First-principles data

With HSE06, we obtain for 4H-Ge (P63/mmc) a calculated largest Eg near the Fermi energy of 0.650 eV and a calculated energy of the lowest unoccupied state relative to the highest occupied state of 0.650 eV.
With r²SCAN, we obtain for As substituting for Se (site 4 of 4) in Cd3Zn5Se4Te4 (R3m) (1 in 12) (remark: doubtful) a calculated largest Eg near the Fermi energy of 0.436 eV.
Calculations on a neutral Al vacancy in ZnAl2Se4 (P-42m) (56-atom cell) with HSE12 (remark: doubtful) yield a calculated largest Eg near the Fermi energy of 1.718 eV. Measurements on ZnAl2Se4 (I-4) find a band gap of 3.52 eV (at 13 K, by optical spectroscopy, on a single crystal).
Calculations on monoclinic Al₂GeSiO₇ (#9) with HSE06 yield a calculated largest Eg near the Fermi energy of 6.297 eV and a calculated energy of the lowest unoccupied state relative to the highest occupied state of 6.297 eV.
With r²SCAN, we obtain for Pb substituting for Si (site 11 of 11) in Ge5Si11 (Cm) (1 in 22) a calculated largest Eg near the Fermi energy of 0.579 eV and a calculated energy of the lowest unoccupied state relative to the highest occupied state of 0.579 eV.
Calculations on Pt substituting for Cu in stannite Cu2HgGeS4 (I-42m) (1 in 8) with HSE06 yield a calculated largest Eg near the Fermi energy of 0.455 eV and a calculated energy of the lowest unoccupied state relative to the highest occupied state of 0.000 eV. Experimentally, undoped Cu2HgGeS4 (high-temperature orthorhombic, Pmn21) has a band gap of 1.6 eV.
Calculations on a Zn dopant on a Cd site (site 3 of 3) in rhombohedral Cd₇S₄Se₃ (#146) (1 in every 14 substituted) with HSE06 yield a calculated largest Eg near the Fermi energy of 1.067 eV and a calculated energy of the lowest unoccupied state relative to the highest occupied state of 1.067 eV.
Calculations on a neutral interstitial H atom in rhombohedral CsCdN₃O₆ (#146) (calculated in a cell of 33 atoms) with r²SCAN+D3(BJ) (remark: doubtful) yield a calculated largest Eg near the Fermi energy of 1.492 eV.
Calculations on an Er dopant on a La site in 3R-LaCuO₂ (1 in every 13 substituted) with HSE06 (remark: doubtful: the step to a band edge, which was taken from another method's bands, may not hold here) yield a calculated largest Eg near the Fermi energy of 4.256 eV and a calculated energy of the lowest unoccupied state relative to the highest occupied state of 4.256 eV.
With GW (G0W0@r²SCAN), we obtain for monoclinic Ba₂VPO₇ (#8) a calculated largest Eg near the Fermi energy of 6.620 eV and a calculated energy of the lowest unoccupied state relative to the highest occupied state of 6.620 eV.
With HSE06, we obtain for Cl substituting for S in a sheet of TiS2 (1 in 24) a calculated largest Eg near the Fermi energy of 0.915 eV and a calculated energy of the lowest unoccupied state relative to the highest occupied state of 0.000 eV.
Calculations on rhombohedral Sn₂BiTaO₆ (#146) with r²SCAN+rVV10 yield a calculated largest Eg near the Fermi energy of 2.324 eV and a calculated energy of the lowest unoccupied state relative to the highest occupied state of 2.324 eV.
Calculations on orthorhombic ordered MgPb₂S₂.₅Se₀.₅ (#25) with HSE06 yield a calculated largest Eg near the Fermi energy of 1.081 eV and a calculated energy of the lowest unoccupied state relative to the highest occupied state of 1.081 eV.
Calculations on monoclinic ordered AgAlS₁.₅Te₀.₅ (#5) with HSE06 yield a calculated largest Eg near the Fermi energy of 2.634 eV and a calculated energy of the lowest unoccupied state relative to the highest occupied state of 2.634 eV.
Calculations on a B dopant on a Si site (6-fold site) in hexagonal BaSi₄O₉ (#188) (1 in every 8 substituted) with DD-RSH-CAM (remark: doubtful) yield a calculated largest Eg near the Fermi energy of 5.449 eV.
Calculations on rhombohedral Y₇CoI₁₂ (#148) with r²SCAN+rVV10 yield a calculated largest Eg near the Fermi energy of 0.420 eV and a calculated energy of the lowest unoccupied state relative to the highest occupied state of 0.420 eV.
With r²SCAN, we obtain for a Tc dopant on a Re site in trigonal nickel perrhenate (#164) (1 in every 6 substituted) a calculated largest Eg near the Fermi energy of 2.735 eV and a calculated energy of the lowest unoccupied state relative to the highest occupied state of 2.735 eV.
With r²SCAN, we obtain for stannite copper zinc tin sulfide a calculated largest Eg near the Fermi energy of 0.335 eV and a calculated energy of the lowest unoccupied state relative to the highest occupied state of 0.335 eV.
Calculations on an In dopant on a Pb site in trigonal Pb₂Bi₂Se₅ (#164) (1 in every 8 substituted) with HSE06 yield a calculated largest Eg near the Fermi energy of 0.595 eV, a calculated energy of the lowest unoccupied state relative to the highest occupied state of 0.121 eV, a total magnetization of the cell of 1 Bohr magnetons and a maximum local spin moment of 0.243 Bohr magnetons.
With HSE06, we obtain for a Mg dopant on an Ag site in trigonal LaAgCdP₂ (#156) (1 in every 9 substituted) a calculated largest Eg near the Fermi energy of 1.083 eV and a calculated energy of the lowest unoccupied state relative to the highest occupied state of 0.000 eV.
With vdW-DF3-opt1, we obtain for a Sb dopant on a P site in orthorhombic AgCu₂PS₄ (#31) (1 in every 4 substituted) a calculated largest Eg near the Fermi energy of 0.537 eV and a calculated energy of the lowest unoccupied state relative to the highest occupied state of 0.537 eV.
Calculations on orthorhombic strontium lutetium oxide (#63) with SCAN0 yield a calculated largest Eg near the Fermi energy of 5.741 eV and a calculated energy of the lowest unoccupied state relative to the highest occupied state of 5.741 eV.
Calculations on a Mg dopant on a Cu site in trigonal FrCu₃S₂ (#164) (1 in every 18 substituted) with HSE06 yield a calculated largest Eg near the Fermi energy of 2.120 eV, a calculated energy of the lowest unoccupied state relative to the highest occupied state of 0.368 eV and a maximum local spin moment of 0.113 Bohr magnetons.
Calculations on a Fe dopant on a Ni site in monoclinic La₂NiPtO₆ (#12) (1 in every 4 substituted) with HSE06 (remark: not the ground state; doubtful) yield a calculated largest Eg near the Fermi energy of 1.897 eV.
Calculations on an In dopant on a Cu site (site 2 of 2) in tetragonal ordered Sr₀.₅Ca₀.₅CuF₄ (#82) (1 in every 8 substituted) with DD-r²SCANH (remark: doubtful) yield a calculated largest Eg near the Fermi energy of 4.527 eV.
Calculations on rhombohedral CaBi₂TiO₆ (#146) with PBEsol+SOC yield a calculated largest Eg near the Fermi energy of 2.603 eV and a calculated energy of the lowest unoccupied state relative to the highest occupied state of 2.603 eV.
Calculations on monoclinic Na₂TlInS₄ (#10) with rVV10 yield a calculated largest Eg near the Fermi energy of 0.702 eV and a calculated energy of the lowest unoccupied state relative to the highest occupied state of 0.702 eV.
Calculations on a Sb dopant on a Te site (site 1 of 3) in trigonal ordered Mg₀.₅Cd₀.₅S₀.₅Te₀.₅ (#156) (1 in every 12 substituted) with r²SCAN (remark: doubtful: the moment doesn't fit the electron count, so bands are partly filled on this k-mesh) yield a calculated largest Eg near the Fermi energy of 0.373 eV and a calculated energy of the lowest unoccupied state relative to the highest occupied state of 0.000 eV.
Calculations on Rb substituting for Ba (6-fold site) in Ba3V2O8 (R-3m) (1 in 6) with vdW-DF-C09 yield a calculated largest Eg near the Fermi energy of 3.654 eV and a calculated energy of the lowest unoccupied state relative to the highest occupied state of 0.000 eV. As measured, undoped Ba3V2O8 (rhombohedral, R-3m) has an optical gap of 4.0 eV (fundamental absorption boundary, optical absorption).
Calculations on C substituting for O (site 3 of 4) in CaGe2O5 (Pbam) (1 in 20) with MGGAC (remark: doubtful) yield a calculated largest Eg near the Fermi energy of 2.028 eV.
With HISS, we obtain for an As dopant on a S site in tetragonal MgAg₂TiS₄ (#82) (1 in every 16 substituted) (remark: doubtful) a calculated largest Eg near the Fermi energy of 1.178 eV.
With HSE06, we obtain for an In dopant on a Zn site in ordered chalcopyrite zinc tin phosphide (25% In-doped) a calculated largest Eg near the Fermi energy of 1.271 eV and a calculated energy of the lowest unoccupied state relative to the highest occupied state of 0.000 eV. Experiment gives ZnSnP2 (chalcopyrite, I-42d) a band gap of 1.45 eV (300 K, direct, undoped).